First-principles data

Task: estimate the r2SCAN result for hexagonal strontium platinum arsenide SrPtAs (P6_3/mmc) (uniaxial [1-100] strain of -2.4%).
Answer: V/N 23.6 Å³/atom

Q: What does r2SCAN give for monoclinic CrHfCN (Cm)?
A: The total magnetic moment per atom is 0.00 μB/atom.

Task: estimate the PBE result for Ge5SnN8 (Pm) (+1% biaxial strain in the (100) plane).
Answer: strain energy 2.268 meV atom⁻¹ and average in-plane normal stress (+ tensile, − compressive) 2.695 GPa

Task: estimate the PBE+rVV10L result for monoclinic zirconium platinum sulfide ZrPtS4 (P2/m).
Answer: electron effective mass m* 0.43 m0

In the lab, unstrained SrZn2Sb2 (P-3m1) shows a band gap of 0.27 eV (polycrystal, thermal gap from the Seebeck maximum).
Task: estimate the LAK result for trigonal strontium zinc antimonide SrZn2Sb2 (P-3m1) (in the CaZn2Sb2 lattice) (remark: doubtful: the gap is so narrow that the bands may be crossed or inverted).
Answer: calculated Eg^dir 0.156 eV

Task: estimate the PBE result for Pb2PtMoH12 (C2/m).
Answer: density of states N(E) averaged over approximately EF ± 0.4 eV 0.102 states/eV per atom and spin polarization near EF -1.42 %

Task: estimate the PBEsol+SOC result for a sheet of HgSiCSe (+3% biaxial strain in its plane).
Answer: work function φ 4.47 eV

Experimentally, unstrained Pt2Si (I4/mmm) has a volume of 15.49 Å³/atom (diffraction).
Task: estimate the revPBE result for tetragonal platinum silicide Pt2Si (I4/mmm) ((001) biaxial strain, ε = +1%).
Answer: V/N 16.2 Å³/atom

Task: estimate the r2SCAN result for trigonal Al2Cu intermetallic (P-3m1) ((0001) biaxial strain, ε = +2%).
Answer: lowest zone-center optical phonon frequency (negative if imaginary) 156.1 cm^-1

Q: What does LDA give for trigonal GaBPSb (P3m1) ((10-10) biaxial strain, ε = -0.8%)?
A: The strain energy is 1.833 meV atom⁻¹ and the average in-plane normal stress (+ tensile, − compressive) is -1.956 GPa.

Q: What does PBE give for orthorhombic cobalt tungsten phosphide CoWP (Pnma) (shear strain of +1.5% between the [100] and [010] directions)?
A: The ⟨dNN⟩ is 2.251 Å, the min. W–1NN distance is 2.383 Å and the maximum first-shell W–neighbour separation r_max is 3.094 Å.

Q: What does SCAN give for a freestanding sheet of TiSiTe (in the ZrSiTe lattice)?
A: The work function φ is 5.00 eV.

Q: What does GW (G0W0 from PBEsol) give for cubic barium aluminum niobium oxide Ba2AlNbO6 (Fm-3m)?
A: The calculated band-gap energy is 4.63 eV.

Task: estimate the SevenNet-l3i5 (machine-learned potential) result for MoSi2-type Hf2Cu ((001) biaxial strain, ε = -1.6%).
Answer: lowest zone-center optical phonon frequency (negative if imaginary) 97.75 cm^-1

Task: estimate the PBE result for trigonal HfSi3C4 (P3m1) (in the TiSi3C4 lattice).
Answer: single-crystal elastic constant C11 426.1 GPa, single-crystal elastic constant C12 130.7 GPa, single-crystal elastic constant C13 110.7 GPa, single-crystal elastic constant C33 522.3 GPa and single-crystal elastic constant C44 -392.1 GPa

Task: estimate the LDA result for monoclinic ordered WSe0.25Te1.75 (Pm) ((001) biaxial strain, ε = -3%).
Answer: V/N 23.3 Å³/atom

Q: What does AM05 give for cubic strontium calcium titanium oxide SrCaTi2O6 (Fm-3m) (remark: doubtful: it includes the strain energy of another functional's geometry)?
A: The heat of formation is -3.27 eV/atom.

Q: What does PET-MAD-S 1.6 (machine-learned potential) give for rhombohedral CuGaPCl (R3m) (remark: without LO-TO splitting)?
A: The top zone-centre optical mode is 398 cm^-1.

Q: What does PBE give for tetragonal Rb2FBr (P4/mbm) (uniaxial [100] strain of -0.5%)?
A: The electron effective mass m* is 0.41 m0.

In the lab, NbAs (I41md) shows a volume of 17.39 Å³/atom (diffraction).
Task: estimate the PET-OMAD-S+D3(BJ) (machine-learned potential) result for NbAs (I41md).
Answer: V/N 16.6 Å³/atom

Measurements on Si3N4 (phase not stated) find a formation enthalpy of -787.8 kJ/mol, or -1.166 eV/atom (298.15 K).
Q: What does PBE+D3(BJ) give for willemite-II Si3N4 (remark: doubtful: it includes the strain energy of another functional's geometry)?
A: The heat of formation is -1.13 eV/atom.

Measurements on ZnS (phase not stated) find an electronic permittivity of 5.1.
Q: What does PBE give for hexagonal ZnS?
A: The lowest zone-center optical phonon frequency (negative if imaginary) is 67.05 cm^-1 and the mean electronic dielectric constant ε∞ is 5.845.

Task: estimate the WC result for a freestanding sheet of indium bromide InBr.
Answer: calculated band-gap energy 2.33 eV

Task: estimate the LDA result for HfZrN2 (C2/m) (-3.6% uniaxial strain along [010]).
Answer: density of states N(E) averaged over approximately EF ± 0.2 eV 0.296 states/eV per atom